First-principles data

Compound & Space group & Method & Volume [Å3/atom] & measured \\
\hline
CsF$_6$TiTl & P312, #149 & vdW-DF3-opt2 & 21.5 & - \\
AsZr & R3m, #160 & LAK & 21.1 & AsZr (P63/mmc): volume = 20.16 Å³/atom (diffraction) \\